PBE+D3(BJ) gives triclinic ClRe3Se4 (space group P-1) a volume of 21.8 Å³/atom.
DFT-LDA gives SnSb2Te4 (space group R-3m) a volume of 30.8 Å³/atom. As measured, it has a volume of 31.94 Å³/atom (diffraction).
SevenNet-0 (machine-learned potential) predicts that orthorhombic N5Nb3 (space group Cmcm) has a volume of 13.3 Å³/atom.
MACE-MPA-0 (machine-learned potential) gives orthorhombic O8RuTaTi2 (space group Immm) a volume of 11.2 Å³/atom.
PET-MAD-S 1.6+D3(BJ) (machine-learned potential) predicts that AlAs has a volume of 22.6 Å³/atom. Experimentally, it has a volume of 22.67 Å³/atom (diffraction).
PBE+D3(BJ) predicts that In8Te2Se3S3 (space group P3m1) has a volume of 29.4 Å³/atom.
GGA-PBE gives LiYNCl (space group R3m) a volume of 16.7 Å³/atom.
PBE+D3(BJ) predicts that In9AlGa2Te3Se9 (space group P31m) has a volume of 29.8 Å³/atom.
SevenNet-l3i5 (machine-learned potential) predicts that corundum-type In2O3 has a volume of 13.3 Å³/atom. Experimentally, it has a volume of 12.61 Å³/atom (diffraction).
PET-OMat-S (machine-learned potential) predicts that ScB2 (space group Cmmm) has a volume of 10.1 Å³/atom. In the lab, ScB2 (P6/mmm) shows a volume of 10.08 Å³/atom (diffraction).
MACE-MPA-0 (machine-learned potential) gives monoclinic CoFe (space group C2/m) a volume of 11.6 Å³/atom. In experiments on CoFe (Pm-3m), the volume is 11.66 Å³/atom (diffraction).
MACE-MPA-0 (machine-learned potential) predicts that triclinic ordered Mg0.75Zn0.25S (space group P-1) has a volume of 17.4 Å³/atom.
GGA-PBE predicts that Cd3Zn2S5 (space group Cm) has a volume of 23.5 Å³/atom.
GGA-PBE gives tetragonal CrN3Ti2 (space group I4/mmm) a volume of 9.3 Å³/atom.
GGA-PBE predicts that ZrTiO4 (space group I41/a) has a volume of 11.0 Å³/atom.
GGA-PBE predicts that GaAlSbBi (space group Cm) has a volume of 31.7 Å³/atom.